Calculated properties

wolfram / DFT-PBE / volume 16 Å³/atom; vs expt.: volume = 15.85 Å³/atom (298 K, diffraction)
Zn8S4Se3Te (space group P3m1) / MACE-MPA-0 (machine-learned potential) / volume 23 Å³/atom